Calculated properties

Compound & Space group & System & experiment & Functional & Result \\
\hline
Rb2AgLuF6 & Fm-3m & - & - & hybrid DFT (HSE06) & calculated density 4.943 g/cm^3; mean nearest-neighbour distance 2.383 Å; unit cell dimension a 9.138 Å; ⟨d⟩ from the Lu site to its 6 NNs 2.132 Å \\
γ-MgH2 & Pbcn & +1.6% uniaxial strain along [010] & - & hybrid DFT (HSE06) & calculated minimum direct band gap 5.017 eV; reciprocal of the direction-averaged inverse hole effective mass 1.134 m_0; strain energy E_s 0.542 meV per atom; applied uniaxial stress (σ > 0 for tension) 1.205 GPa \\
tetragonal AlGa2N4Y & I-4, tetragonal & - & - & DFT (PBEsol) & θ_D^el 484.7 K \\
orthorhombic CsGaTe2 & Ama2, orthorhombic & - & CsGaTe2 (C2/c): volume = 38.40 Å³/atom (diffraction) & DFT (r2SCAN) & V/N 46.7 Å³ per atom \\